Computed values

magnesium cadmium selenide MgCd₂Se₃ in P3m1 by PBEsol → mean atomic volume 27.5 Å³/atom
In4B2Sb3As3 in P-4m2 by PET-MAD-S 1.6 (machine-learned potential) → mean atomic volume 25.6 Å³/atom
intermetallic Ti₂IrAl₅ in C2/m by HSE06 → mean atomic volume 15.3 Å³/atom
sodium lithium rhodium sulfide NaLi₂Rh₃S₆ in R3̄, ε_[0001] = -0.8%, uniaxial by PBEsol → mean atomic volume 16.1 Å³/atom
C₂Cl₁₆Si₆ in P1̄ by HSE06+D3 → mean atomic volume 26.2 Å³/atom
1T-PtS₂, +2% (101̄0) biaxial strain by GFN1-xTB (tight binding) → mean atomic volume 17.5 Å³/atom; vs expt.: unstrained PtS2 (P-3m1): volume = 18.26 Å³/atom (diffraction)
intermetallic Ta₂Zn in Fmmm by r²SCAN → mean atomic volume 16.8 Å³/atom
intermetallic La₁₂Zn₃Al in P4/mmm by PET-MAD-S 1.6 (machine-learned potential) → mean atomic volume 29.7 Å³/atom